DFT results

| formula | symmetry | system | theory | remark | result | measured |
|---|---|---|---|---|---|---|
| Ni4AgAl5 | P4/mmm, No. 123 | - | MS0 | - | density of states N(E) averaged over approximately EF ± 0.4 eV 0.344 states/eV per atom | - |
| IrGe2 | C2/m, No. 12 | neutral V_Ge (site 2 of 3), calculated in a cell of 36 atoms | SCAN+rVV10 | doubtful | density of states N(E) averaged over approximately EF ± 0.4 eV 0.371 states/eV per atom | - |
| D03 Fe3Ga | - | - | rev-vdW-DF2+SOC | - | density of states N(E) averaged over approximately EF ± 0.4 eV 1.011 states/eV per atom; largest on-site spin moment 2.399 μB; maximum absolute m_orb over all atomic sites 0.081 μB | ordered moment = 2.5 μB (for Fe) |
| Hf2ZrNb2S10 | P3m1, No. 156 | Bi_Nb (site 1 of 2), on 1 of 6 sublattice sites | r²SCAN | - | density of states N(E) averaged over approximately EF ± 0.4 eV 0.332 states/eV per atom | - |
| TiCoAl | P63/mmc, No. 194 | - | GGA-PBEsol | - | density of states N(E) averaged over approximately EF ± 0.4 eV 0.370 states/eV per atom; arithmetic mean of the Voigt and Reuss shear moduli 64.20 GPa; Hill-averaged Young's modulus 170.2 GPa; C11 284.8 GPa; C12 131.6 GPa; C13 83.26 GPa | - |
| Y5InAl2 | Fmmm, No. 69 | neutral Y_In, calculated in a cell of 32 atoms | GGA-PBEsol | - | density of states N(E) averaged over approximately EF ± 0.4 eV 1.264 states/eV per atom | - |
| Mo5RuAl2 | P-4m2, No. 115 | neutral Al_Mo (site 1 of 2), calculated in a cell of 32 atoms | HISS | - | density of states N(E) averaged over approximately EF ± 0.4 eV 0.374 states/eV per atom | - |
| La3PbC | R-3m, No. 166 | - | GGA-PBEsol | - | density of states N(E) averaged over approximately EF ± 0.4 eV 0.583 states/eV per atom | - |
| Hf2S | P63/mmc, No. 194 | - | rSCAN | - | density of states N(E) averaged over approximately EF ± 0.4 eV 0.433 states/eV per atom | - |
| Ta8Cr | I4/mmm, No. 139 | neutral V_Ta (8-fold site), calculated in a cell of 27 atoms | r²SCAN+rVV10+SOC | - | density of states N(E) averaged over approximately EF ± 0.4 eV 1.179 states/eV per atom | - |
| Nb4TaIr11 | P4/mmm, No. 123 | intermediate defect pair | HSE | - | density of states N(E) averaged over approximately EF ± 0.4 eV 0.376 states/eV per atom | - |
| ZrMoO4 | Cmmm | neutral Zr vacancy, 24-atom cell | HSE | - | density of states N(E) averaged over approximately EF ± 0.4 eV 0.022 states/eV per atom; spin polarisation near the Fermi level 99.58 %; total magnetic moment per cell 4 μB; largest on-site spin moment 0.718 μB | - |
| ScNbCo4 | F-43m, No. 216 | Zn_Co, on 1 of 16 sublattice sites | r²SCAN | - | density of states N(E) averaged over approximately EF ± 0.4 eV 1.202 states/eV per atom | - |
| Ag5Cu3 | P4/mmm, No. 123 | Li_Ag (site 2 of 3), on 1 of 20 sublattice sites | r²SCAN | - | density of states N(E) averaged over approximately EF ± 0.4 eV 0.283 states/eV per atom | - |
| NiPt | Pmc21, No. 26 | - | r²SCAN | - | density of states N(E) averaged over approximately EF ± 0.4 eV 1.036 states/eV per atom; spin polarisation near the Fermi level -54.65 %; largest on-site spin moment 1.029 μB | Ni0.5Pt0.5 (alloy, Fm-3m): ordered moment = 0.28 μB (for Ni, magnetic diffuse neutron scattering) |
| HfTi3Ga2 | Pmc21 | - | r²SCAN | - | density of states N(E) averaged over approximately EF ± 0.4 eV 1.010 states/eV per atom | - |
| Hf2Rh | Fd-3m | neutral Hf-on-Rh antisite, 24-atom cell | HISS | - | density of states N(E) averaged over approximately EF ± 0.4 eV 0.586 states/eV per atom | - |
| MgHf4In5 | P4/mmm, No. 123 | neutral O_i, calculated in a cell of 40 atoms | GGA-PBEsol | - | density of states N(E) averaged over approximately EF ± 0.4 eV 0.552 states/eV per atom | - |
| Ba2MgAu4Zn3 | P-4m2, No. 115 | - | WC | - | density of states N(E) averaged over approximately EF ± 0.4 eV 0.496 states/eV per atom | - |
| FeNiAs | P-62m | Cu substituting for Ni, 1 in 9 | r²SCAN | not the ground state; doubtful: it relaxed to a cell whose proportions differ from the given one's by over 8% | density of states N(E) averaged over approximately EF ± 0.4 eV 0.537 states/eV per atom; spin polarisation near the Fermi level -19.35 %; total magnetic moment per cell 25.05 μB; largest on-site spin moment 2.961 μB | - |
| Co6NiCu3 | P3m1, No. 156 | - | r²SCAN | - | density of states N(E) averaged over approximately EF ± 0.4 eV 0.715 states/eV per atom; spin polarisation near the Fermi level -61.58 %; largest on-site spin moment 1.845 μB | - |
| Pt9CuZn2 | P4/mmm, No. 123 | Li_Zn, on 1 of 8 sublattice sites | HISS | - | density of states N(E) averaged over approximately EF ± 0.4 eV 0.564 states/eV per atom | - |
| Nb3Mo5 | Im-3m | - | GGA-PBEsol | - | density of states N(E) averaged over approximately EF ± 0.4 eV 0.551 states/eV per atom | - |
| Ta4Mo3 | R3m, No. 160 | W_Mo (next to 1 Mo and 7 Ta), on 1 of 12 sublattice sites | r²SCAN+SOC | - | density of states N(E) averaged over approximately EF ± 0.4 eV 0.821 states/eV per atom | - |